Crystal, Space group, System, experiment, Method, Remark, Result
Ba3Cr2S6, No. 167, "N_S, on 1 of 24 sublattice sites", -, hybrid DFT (HSE06), not the ground state, theoretical largest spacing between adjacent energy levels near the Fermi level 1.777 eV; theoretical energy gap between occupied and unoccupied states 1.777 eV; total magnetic moment per cell 23 μ_B; maximum local spin moment 3.640 μ_B
Hf3TiS4Se4, P-3m1, -, -, M06-2X, -, theoretical largest spacing between adjacent energy levels near the Fermi level 3.146 eV; theoretical energy gap between occupied and unoccupied states 3.146 eV
AlSiP3, No. 62, "As_P (2-fold site), on 1 of 24 sublattice sites", -, HLE16, -, theoretical largest spacing between adjacent energy levels near the Fermi level 0.897 eV; theoretical energy gap between occupied and unoccupied states 0.897 eV
CaCO3, No. 2, "neutral v_Ca, 30-site supercell", -, r²SCAN+D3(BJ), -, theoretical largest spacing between adjacent energy levels near the Fermi level 5.452 eV; theoretical energy gap between occupied and unoccupied states 0.000 eV
PdCl2, -, "neutral v_Pd in a sheet, 36-site supercell", -, hybrid DFT (HSE06), -, theoretical largest spacing between adjacent energy levels near the Fermi level 1.637 eV; theoretical energy gap between occupied and unoccupied states 1.637 eV; total magnetic moment per cell 2 μ_B; maximum local spin moment 0.512 μ_B
Cd3ZnSSe3, No. 6, "neutral S_Se (site 3 of 3), 32-site supercell", -, hybrid DFT (HSE06), -, theoretical largest spacing between adjacent energy levels near the Fermi level 1.660 eV; theoretical energy gap between occupied and unoccupied states 1.660 eV
Ba3MnGe2O8, P-3m1, "neutral Mn-on-Ge antisite, 28-atom cell", -, LDA+U, -, theoretical largest spacing between adjacent energy levels near the Fermi level 1.318 eV; theoretical energy gap between occupied and unoccupied states 0.278 eV
Ga3AlBAs5, No. 8, "Sn_Ga (site 2 of 3), on 1 of 15 sublattice sites", -, DFT (r2SCAN), -, theoretical largest spacing between adjacent energy levels near the Fermi level 0.878 eV; theoretical energy gap between occupied and unoccupied states 0.000 eV
RbC, Pnma, -, -, HISS, -, theoretical largest spacing between adjacent energy levels near the Fermi level 5.475 eV; theoretical energy gap between occupied and unoccupied states 5.475 eV
wurtzite-derived Mg2PN3, -, -, "band gap 5.3 eV (powder, N K-edge X-ray emission and absorption spectroscopy)", DD-RSH-CAM, -, theoretical largest spacing between adjacent energy levels near the Fermi level 6.085 eV; theoretical energy gap between occupied and unoccupied states 6.085 eV
Cs2Tl3Br5, C2/m, -, -, hybrid DFT (HSE06), -, theoretical largest spacing between adjacent energy levels near the Fermi level 3.761 eV; theoretical energy gap between occupied and unoccupied states 3.761 eV
KB3H8, No. 63, "Ga_B (4-fold site), on 1 of 12 sublattice sites", -, DFT (PBEsol), -, theoretical largest spacing between adjacent energy levels near the Fermi level 5.233 eV; theoretical energy gap between occupied and unoccupied states 5.233 eV
K2AsHF6, No. 1, "neutral v_F (site 5 of 6), 30-site supercell", -, DSH, -, theoretical largest spacing between adjacent energy levels near the Fermi level 6.262 eV; theoretical energy gap between occupied and unoccupied states 6.262 eV; total magnetic moment per cell 1 μ_B; maximum local spin moment 0.212 μ_B
Al8As7Sb, Cm, -, -, hybrid DFT (HSE06), -, theoretical largest spacing between adjacent energy levels near the Fermi level 1.683 eV; theoretical energy gap between occupied and unoccupied states 1.683 eV
cristobalite-type GeO2, No. 92, "In_Ge, on 1 of 8 sublattice sites", "undoped GeO2 (rutile, P42/mnm): band gap 4.68 eV", DFT (LDA), -, theoretical largest spacing between adjacent energy levels near the Fermi level 2.411 eV; theoretical energy gap between occupied and unoccupied states 0.395 eV
Mg2CdS2Se, No. 36, "Au_Mg, on 1 of 12 sublattice sites", -, DFT (PBEsol), "doubtful: the moment doesn't fit the electron count, so bands are partly filled on this k-mesh", theoretical largest spacing between adjacent energy levels near the Fermi level 1.512 eV; theoretical energy gap between occupied and unoccupied states 0.000 eV